Computed values

CuTmO<sub>2</sub> (P6<sub>3</sub>/mmc, #194); DFT (r2SCAN); E<sub>f</sub> -2.68 eV atom⁻¹
SnBeAsP (Cc, #9), (010) face; DFT (r2SCAN); ionization potential 5.24 eV
Al<sub>33</sub>Co<sub>14</sub>Ti<sub>12</sub> (P4/mmm, #123); DFT (r2SCAN); density 4.71 g/cc; ΔE vs. competing phases 18 meV atom⁻¹; cohesive energy (E<sub>coh</sub>) 4.59 eV atom⁻¹; total density of states (TDOS) at E<sub>F</sub> 0.54 per eV per atom
Rh<sub>2</sub>VMg (Fm-3m, #225); r2SCAN, with faces that a learned potential relaxed and DFT didn't; nanoparticle formation energy ΔE<sub>f</sub> at a size of 5 nm, using slab models relaxed only with a machine-learned interatomic potential -0.221 eV atom⁻¹
BeSrBa<sub>2</sub>O<sub>4</sub> (C2/c, #15); G0W0 from r2SCAN; calculated G0W0 band gap 4.87 eV
AlZnAg (P-3m1, #164), (0001) face; DFT (r2SCAN); work function Φ 4.26 eV
AsSe₂TlZr₂ (R3m, rhombohedral); r2SCAN+rVV10; cell volume per atom 23.7 Å³/atom
Ru<sub>3</sub>Ni<sub>17</sub>La<sub>4</sub> (P-62m, #189); DFT (r2SCAN) (remark: the magnetic order is undecided); net magnetic moment μ 0.39 Bohr magnetons per atom
TiSn2O6 (Pbcn); DFT (r2SCAN); calculated minimum vertical gap between the valence and conduction bands 3.23 eV
RbGa<sub>4</sub>O<sub>4</sub>H<sub>3</sub>F<sub>8</sub> (P1, #1); DFT (r2SCAN); bulk modulus K 69 GPa
Li3BaCaPN4 (P21); DFT (r2SCAN); cell volume per atom 13.2 Å³/atom
ThLuGe<sub>2</sub> (Cmcm, #63); DFT (r2SCAN); net magnetic moment μ 0.00 Bohr magnetons per atom
lead titanate (R-3, #148), (0001) face; DFT (r2SCAN); ionization potential 4.77 eV; vs measured: PbTiO3 (P4mm): ionisation energy 6.9 eV (valence band maximum relative to vacuum)
VLi<sub>2</sub>O<sub>3</sub> (C2/m, #12); r2SCAN+U; cell volume per atom 8.5 Å³/atom
lead iodide (Pnnm, #58); r2SCAN+rVV10; E<sub>f</sub> -0.69 eV atom⁻¹; vs measured: PbI2 (P-3m1): formation enthalpy -175.48 kJ/mol (298 K)
ZnBeTe2 (Cmmm); DD-r2SCANH with spin-orbit coupling; DD-r²SCANH E<sub>g</sub>(min. direct) − E<sub>g</sub>(fundamental) 0.59 eV
ScCoTe (F-43m, #216), (110) face; RPBE; adsorption energy of atomic hydrogen at the GGA-RPBE level -0.90 eV
Cd<sub>5</sub>B<sub>2</sub>O<sub>6</sub>F<sub>4</sub> (P2<sub>1</sub>/c, #14); hybrid DFT (HSE06); E<sub>f</sub> -1.98 eV atom⁻¹
chalcopyrite zinc germanium arsenide (I-42d, #122); DFT (r2SCAN); net magnetic moment μ 0.00 Bohr magnetons per atom
ScTaC (Imma), (001) surface; DFT (r2SCAN); E<sub>surf</sub> 2.03 J m-2
cobalt(III) phosphate (Cmcm, #63); hybrid DFT (HSE06); calculated minimum vertical gap between the valence and conduction bands 2.75 eV
NbHf<sub>5</sub>Sc<sub>2</sub>N<sub>8</sub> (P4/mmm, #123); DFT (r2SCAN); density 10.81 g/cc; ΔE vs. competing phases 41 meV atom⁻¹; cohesive energy (E<sub>coh</sub>) 7.20 eV atom⁻¹; total density of states (TDOS) at E<sub>F</sub> 0.30 per eV per atom
TiSc<sub>4</sub>N<sub>5</sub> (I4/mmm, #139); DFT (r2SCAN); density 4.52 g/cc; ΔE vs. competing phases 15 meV atom⁻¹; cohesive energy (E<sub>coh</sub>) 6.60 eV atom⁻¹; total density of states (TDOS) at E<sub>F</sub> 0.15 per eV per atom
AlMg<sub>2</sub>SrN<sub>3</sub> (Pnnm, #58); DD-RSH-CAM with spin-orbit coupling; calculated minimum direct energy gap less the fundamental gap with the dielectric-dependent range-separated hybrid DD-RSH-CAM 0.00 eV
FeIr2Be (Fm-3m), (111) surface; DFT (r2SCAN); E<sub>surf</sub> 3.11 J m-2
LuAG (Ia-3d, #230); DFT (r2SCAN); bulk modulus K 194 GPa; vs measured: bulk modulus 189 GPa (single crystal, from single-crystal elastic constants)
Zr<sub>2</sub>KO<sub>2</sub>N (P-3m1, #164); DFT-PBEsol; calculated bandgap 0.00 eV
B<sub>2</sub>AsP (Pmc2<sub>1</sub>, #26); DFT (r2SCAN); E<sub>f</sub> -0.27 eV atom⁻¹
InScCs<sub>2</sub>F<sub>6</sub> (Fm-3m, #225); DFT (r2SCAN); cell volume per atom 20.2 Å³/atom
Rb<sub>8</sub>HBr<sub>4</sub>F<sub>3</sub> (R-3m, #166); r2SCAN+rVV10; bulk modulus K 19 GPa
YSi<sub>3</sub> (Cmcm, #63), (021) face; r2SCAN+rVV10; E<sub>surf</sub> 1.15 J m-2
SrBa<sub>4</sub>As<sub>4</sub> (Cmce, #64); DFT (r2SCAN); E<sub>f</sub> -1.35 eV atom⁻¹